{"formula": "ZrSe", "sg": "No. 194", "xc": "DFT (LDA)", "average DOS within approximately ±0.2 eV of the Fermi level [states/eV per atom]": 0.360, "avg. Fermi velocity vF [10⁵ m/s]": 4.319}
{"formula": "wurtzite BP", "sg": "P63mc", "case": "+3% uniaxial strain along [11-20]", "xc": "RPBE", "remark": "without LO-TO splitting", "highest Γ-point phonon frequency [cm^-1]": 795, "observed": "unstrained BP (zinc blende, F-43m): highest zone-centre phonon 794 cm⁻¹ (300 K, Raman scattering)"}
{"formula": "FeCo3", "sg": "No. 47", "case": "-1% uniaxial strain along [010]", "xc": "PET-OMat-S (machine-learned potential)", "V/N [Å3/atom]": 11.1}
{"formula": "ordered Sn0.5Si0.5C4", "sg": "No. 1", "case": "P1 order with 80% unlike pairs", "xc": "PET-OMat-S (machine-learned potential)", "Voigt–Reuss–Hill shear modulus [GPa]": 199.6, "polycrystalline Young's modulus (Hill) [GPa]": 474.1, "highest Gamma-point phonon wavenumber of the calculated cell [cm^-1]": 1110, "energy relative to the ordered Cm structure [meV/atom]": 27.08}
{"formula": "ordered RuGe0.5Si0.5", "sg": "No. 123", "xc": "WC", "remark": "doubtful", "avg. Fermi velocity vF [10⁵ m/s]": 7.821}
{"formula": "HfGeO4", "sg": "No. 88", "case": "+1.5% uniaxial strain along [110]", "xc": "DFT-PBE", "calculated electronic band gap [eV]": 3.98}
{"formula": "MnFe3", "sg": "No. 12", "xc": "DFT-PBEsol", "remark": "doubtful: it includes the strain energy of another functional's geometry", "E_form [eV per atom]": 0.06}
{"formula": "Li2TaAsO6", "sg": "No. 146", "xc": "DFT-PBE", "E_form [eV per atom]": -2.09}
{"formula": "Ga5P2As3", "sg": "I-4m2", "case": "+1% uniaxial strain along [100], other dimensions held", "xc": "DFT-PBE", "mean nearest-neighbour distance [angstrom]": 2.445, "minimum first-shell distance around Ga [angstrom]": 2.413, "maximum distance from Ga to its first-shell neighbors [angstrom]": 2.484}
{"formula": "TiV", "sg": "No. 65", "xc": "DFT (LDA)", "average DOS within approximately ±0.2 eV of the Fermi level [states/eV per atom]": 2.082, "avg. Fermi velocity vF [10⁵ m/s]": 2.968}
{"formula": "infinite-layer SrCuO2", "xc": "DFT-PBEsol", "crystal density [g cm⁻³]": 5.843, "mean nearest-neighbour distance [angstrom]": 2.109, "unit-cell edge length a [angstrom]": 3.894, "lattice parameter c [angstrom]": 3.434, "mean bond length between the Sr site and its 8 nearest neighbours [angstrom]": 2.596, "observed": "a = 3.928, c = 3.433 Å; SrCuO2 (Cmcm): density 5.32 g/cm³ (single crystal, X-ray density)"}
{"formula": "Sr2TiSnO6", "sg": "No. 225", "case": "+1% biaxial strain in the (001) plane", "xc": "PET-MAD-S 1.6 (machine-learned potential)", "V/N [Å3/atom]": 12.9}
{"formula": "CuTlSSe", "sg": "No. 25", "xc": "WC", "calculated electronic band gap [eV]": 0.00}
{"formula": "Ge5Sn7", "sg": "P3m1", "xc": "PET-OMAD-S (machine-learned potential)", "lowest zone-center optical phonon frequency (negative if imaginary) [cm^-1]": 20.48}
{"formula": "InTaSb2O", "sg": "C2/m", "case": "at 12 GPa", "xc": "DFT-PBEsol", "unit-cell edge length a [angstrom]": 7.587, "lattice parameter b [angstrom]": 10.46, "lattice parameter c [angstrom]": 6.505, "crystal density [g cm⁻³]": 8.846, "mean nearest-neighbour distance [angstrom]": 2.397, "average distance from the Sb site to its first coordination shell [angstrom]": 2.739}
{"formula": "CdCl2", "sg": "No. 166", "xc": "PBE+D3(BJ)", "unit-cell edge length a [angstrom]": 3.858, "lattice parameter c [angstrom]": 17.46, "crystal density [g cm⁻³]": 4.057, "mean nearest-neighbour distance [angstrom]": 2.655, "minimum first-shell distance around Cl [angstrom]": 2.655, "maximum distance from Cl to its first-shell neighbors [angstrom]": 2.655, "observed": "a = 3.854, c = 17.46 Å (hexagonal), density 4.05 g/cm³ (298 K)"}
{"formula": "PbZn3Se2Te2", "sg": "No. 8", "xc": "GLLB-SC", "calculated electronic band gap [eV]": 1.42}
{"formula": "Co2Ni3Si10", "sg": "Immm", "case": "+1.5% uniaxial strain along [100]", "xc": "DFT-PBEsol", "V/N [Å3/atom]": 12.8}
{"formula": "RbBr", "sg": "No. 225", "case": "on the lattice of RbI", "xc": "DFT-PBE", "harmonic mean of the directional hole effective masses [m_0]": 2.102}
{"formula": "Al2PAs", "sg": "R3m", "xc": "B3LYP", "calculated electronic band gap [eV]": 2.70}
{"formula": "GaAs", "sg": "No. 194", "xc": "PET-MAD-S 1.6 (machine-learned potential)", "Debye temperature from elastic constants [K]": 189.2, "observed": "GaAs (F-43m): Debye temperature 350 K"}
{"formula": "ordered MgSe0.25Te0.75", "sg": "No. 25", "xc": "DFT-PBEsol", "calculated electronic band gap [eV]": 1.95}
{"formula": "SiO2", "sg": "No. 181", "xc": "DFT-PBEsol", "lowest zone-center optical phonon frequency (negative if imaginary) [cm^-1]": -66.78}
{"formula": "elpasolite Cs2NaBiBr6", "xc": "DFT (r2SCAN)", "harmonic mean of the directional hole effective masses [m_0]": 1.994}
{"formula": "Mg2GeTiO6", "sg": "Cc", "case": "on the lattice of Mg2GeSiO6", "xc": "DFT (LDA)", "calculated electronic band gap [eV]": 3.80}
{"formula": "Sc2O2Te", "sg": "I4/mmm", "case": "+2% uniaxial strain along [001]", "xc": "hybrid DFT (HSE06)", "calculated electronic band gap [eV]": 0.56}
{"formula": "SnSeTe", "case": "ultrathin sheet", "xc": "DFT-PBE", "E_form [eV per atom]": -0.19}
{"formula": "Ti3NiSi4", "sg": "Pmm2", "case": "at 16 GPa", "xc": "DFT-PBE", "V/N [Å3/atom]": 12.5}
{"formula": "ordered InP0.5Sb0.5", "sg": "No. 156", "xc": "PET-OMAD-S (machine-learned potential)", "bulk modulus B [GPa]": 50}
{"formula": "RhCu", "sg": "No. 187", "xc": "DFT (r2SCAN)", "net magnetic moment μ [μ_B/atom]": 0.24}
{"formula": "Fe2NiPtB4", "sg": "No. 6", "case": "-3% biaxial strain in the (001) plane", "xc": "DFT-PBEsol", "net magnetic moment μ [μ_B/atom]": 0.08}
{"formula": "ordered InP0.75As0.25", "sg": "No. 38", "case": "-1% uniaxial strain along [001]", "xc": "DFT-PBEsol", "maximum distance from As to its first-shell neighbors [angstrom]": 2.609, "average transverse strain [%]": 0.359}